When orthorhombic GeS<sub>2</sub> (space group Fdd2, orthorhombic) is calculated with GGA-PBEsol, the theoretical E<sub>g</sub> is 2.36 eV. In experiments on GeS2 (phase not stated), the band gap is 3.4 eV.
When MgZn3S2Te2 (space group Amm2) is calculated with mBJ, the average electron effective mass is 0.26 mₑ.
When Gd2BiO2 (space group I4/mmm) (+1% uniaxial strain along [001], other dimensions held) is calculated with GGA-PBEsol (remark: without LO-TO splitting), the highest optical phonon frequency at Γ is 504 cm-1.
When orthorhombic HfRuNiZn (space group Pmmm, orthorhombic) is calculated with GGA-PBEsol, the E<sub>f</sub> is -0.44 eV/atom.
We ran GGA-PBEsol on hexagonal Ta<sub>2</sub>Nb<sub>2</sub>MoP<sub>5</sub> (space group P-6m2, hexagonal) and found that its mean atomic volume is 15.2 Å³ per atom.
When tetragonal CsCuC<sub>2</sub> (space group P4/mmm, tetragonal) is calculated with B3LYP+SOC (remark: without LO-TO splitting), the highest optical phonon frequency at Γ is 2021 cm-1. Experiment gives CsCuC2 (P42/mmc) a highest zone-centre phonon of 1945 cm⁻¹ (powder, Raman).
We ran GGA-PBEsol on tetragonal InSbS<sub>4</sub> (space group I-4, tetragonal) and found that its mean atomic volume is 27.2 Å³ per atom.
When tetragonal Ti<sub>2</sub>TaSi<sub>2</sub> (space group P4/mbm, tetragonal) is calculated with r²SCAN, the electron-phonon resistivity at 300 K is 18.3 μΩ cm.
We ran r²SCAN on Ga3AlAs2Bi2 (space group Cmm2) (remark: without LO-TO splitting) and found that its highest optical phonon frequency at Γ is 320 cm-1.
When tetragonal LiBiTi<sub>2</sub>O<sub>6</sub> (space group P4mm, tetragonal) is calculated with GGA-PBEsol, the lowest q = 0 optical phonon frequency ν<sub>opt</sub> (minus sign if imaginary) is 54.94 cm-1, the mean clamped-ion dielectric constant is 5.348, the isotropically averaged refractive index n(λ → ∞) is 2.313 and the birefringence Δn (n<sub>e</sub> − n<sub>o</sub>) is -0.054.
When BaTiAs2S8 (space group P-3) is calculated with HSE, the theoretical E<sub>g</sub> is 1.37 eV.
When litharge (PbO) (+0.8% uniaxial strain along [100]) is calculated with LDA, the lowest q = 0 optical phonon frequency ν<sub>opt</sub> (minus sign if imaginary) is 90.76 cm-1.
We ran GGA-PBEsol on tetragonal Ti<sub>2</sub>Nb<sub>4</sub>NiRu<sub>5</sub> (space group I4/mmm, tetragonal) and found that its transverse acoustic velocity v<sub>T</sub> in polycrystalline form is 2.736 km/s and its Θ<sub>D</sub> (elastic) is 373.8 K.
We ran PET-MAD-S 1.6 (machine-learned potential) on tetragonal LuNi<sub>2</sub>B<sub>2</sub>C (space group I4/mmm, tetragonal) (+1% uniaxial strain along [001]) and found that its mean atomic volume is 10.4 Å³ per atom.
We ran r²SCAN on tetragonal Lu<sub>2</sub>VAsO<sub>8</sub> (space group I-4m2, tetragonal) and found that its mean atomic volume is 12.7 Å³ per atom.
When tetragonal Cd<sub>4</sub>SnS<sub>5</sub> (space group I4/mmm, tetragonal) (on the lattice of Pb4SnS5) is calculated with LDA, the electronic DOS in a window of about ±0.2 eV centered on the Fermi energy is 0.101 states/eV per atom.
We ran HISS+SOC on tetragonal ZnAgCu (space group I4mm, tetragonal) and found that its mean atomic volume is 14.6 Å³ per atom.
We ran HSE on monoclinic GaBiS<sub>2</sub> (space group P2/c, monoclinic) and found that its electronic DOS in a window of about ±0.2 eV centered on the Fermi energy is 0.087 states/eV per atom.
When ZnTe (space group P6422) (+2.25% shear strain between [0001] and [1-100]) is calculated with bond-order (force field) (remark: doubtful: it relaxed to a cell whose proportions differ from the given one's by over 8%; without LO-TO splitting), the highest optical phonon frequency at Γ is 252 cm-1. When unstrained ZnTe (zinc blende, F-43m) is measured, the highest zone-centre phonon is 177 cm⁻¹ (single crystal, 300 K, off-resonance Raman).
We ran HSE06+D3(BJ) on Sb2SSeTe (space group P21/m) (+3% biaxial strain in the (010) plane) and found that its theoretical min. direct gap is 0.629 eV, its E(ε) − E(0) is 8.274 meV per atom and its avg. in-plane stress (+ = tension) is 1.366 GPa.
We ran PET-MAD-S 1.6 (machine-learned potential) on monoclinic Fr<sub>2</sub>Ga<sub>2</sub>Bi<sub>2</sub>O (space group C2/m, monoclinic) and found that its mean atomic volume is 33.9 Å³ per atom.
We ran GFN1-xTB (tight binding) on anatase TiO<sub>2</sub> (space group I4<sub>1</sub>/amd, tetragonal) (+1.6% uniaxial strain along [001], other dimensions held) and found that its lowest q = 0 optical phonon frequency ν<sub>opt</sub> (minus sign if imaginary) is -93.94 cm-1.
When AlZr (space group P-3m1) is calculated with r²SCAN (remark: doubtful), the phonon-limited in-plane resistivity ρ<sub>ab</sub> at 300 K is 41.06 μΩ cm and the electron-phonon coupling strength λ is 0.953. Experiment gives AlZr (Cmcm) a resistivity of 105 μΩ cm (293 K).
We ran r2SCAN+rVV10 on rhombohedral Cr<sub>3</sub>N<sub>2</sub> (space group R-3m, rhombohedral) (-2.4% uniaxial strain along [1-100]) and found that its electronic DOS in a window of about ±0.2 eV centered on the Fermi energy is 0.674 states/eV per atom, its E(ε) − E(0) is 8.166 meV per atom and its uniaxial stress σ (positive in tension) is -12.83 GPa.